Computed values

Compound & Symmetry & Case & Theory & Remark & Result & measured \\
\hline
SrPbZrNbO$_6$ & I$\bar{4}$ & - & MACE-MPA-0 (machine-learned potential) & - & atomic volume 14.1 A^3/atom & - \\
monoclinic zirconia & - & -2% isotropic strain within the (001) plane & DFT-PBEsol & - & atomic volume 11.4 A^3/atom & unstrained ZrO2 (P21/c): volume = 11.70 Å³/atom (diffraction) \\
rhombohedral molybdenum disulfide & - & at 2 gigapascals & PBE+D3(BJ) & without LO-TO splitting & maximum zone-center phonon frequency (no LO-TO splitting) 467 1/cm & MoS2 (P63/mmc) at ambient pressure: highest zone-centre phonon = 470 cm⁻¹ (300 K, infrared reflectivity) \\
ordered AlP$_{0.5}$Sb$_{0.5}$ & P$\bar{4}$m2 & -1.2% axial strain in the [100] direction & PET-OMat-S (machine-learned potential) & - & atomic volume 25.0 A^3/atom & - \\